DFT results

When Zr3MoRh2 in P4/mmm is calculated with PET-OMat-S (machine-learned potential), the incompressibility is 153 GPa. When silver monoiodide in Fm-3m is calculated with DFT (r2SCAN), the average volume per atom is 29 Å^3/atom. Experiment gives AgI (P6mm) a volume of 34.45 Å³/atom (diffraction). When PdRh2Zn in I-4m2 is calculated with HISS, the density of states within about 0.2 eV of the Fermi energy is 0.312 states/eV per atom and the Fermi-surface average of vF is 4.026 10⁵ m/s. We ran GW (G0W0@HSE06) on Zn2TiO4 in P-3m1 and found that its computed energy band gap is 5.2 eV. Experiment gives Zn2TiO4 (cubic inverse spinel, Fd-3m) an optical gap of 3.44 eV (direct Tauc plot, phase assigned within multiphase powder, diffuse reflectance Tauc plot). When VTiSiC3 in P3m1 (+3.6% shear strain between [11-20] and [1-100]) is calculated with PET-OMAD-S (machine-learned potential) (remark: without LO-TO splitting), the top zone-centre optical mode is 779 1/cm. We ran r2SCAN+SOC on CoPt3 in Pm-3m (+3% biaxial strain in the (001) plane, other dimensions held) (remark: doubtful: the run may have ended in a false, metastable or unconverged electronic or spin state) and found that its net magnetization is 0.8 μB/atom. In the lab, unstrained Co0.25Pt0.75 (Pm-3m) shows a saturation moment per atom of 0.7 μB. When MgBeSnPbP2As2 in P1 is calculated with SevenNet-0 (machine-learned potential), the arithmetic mean of the Voigt and Reuss shear moduli is 12.15 GPa, the E_Hill is 33.75 GPa, the maximum zone-centre vibrational frequency of the computational cell is 466.4 1/cm, the mixing energy relative to MgBeSn2P2As2 and MgBePb2P2As2 in the P1 structure is -14.82 meV/atom, the ν (Hill average) is 0.389 and the polycrystalline P-wave velocity is 3.759 km s⁻¹. When AlTe in Fm-3m is calculated with hybrid DFT (HSE06), the density of states within about 0.2 eV of the Fermi energy is 0.436 states/eV per atom and the Fermi-surface average of vF is 9.839 10⁵ m/s. When Al2CS in P-4m2 is calculated with DFT (LDA) (remark: doubtful: it includes the strain energy of another functional's geometry), the formation energy per atom is -0.6 eV per atom. We ran DFT (LDA) on Cr2Zn in I4/mmm (on the lattice of Cr2Al) and found that its density of states within about 0.2 eV of the Fermi energy is 0.808 states/eV per atom and its Fermi-surface average of vF is 2.181 10⁵ m/s. We ran DFT (PBEsol) on NaIn2Cl3 in Immm and found that its formation energy per atom is -1.1 eV per atom. When Pb4SnS5 in R-3m is calculated with hybrid DFT (HSE06), the computed Eg (direct) is 0.589 eV.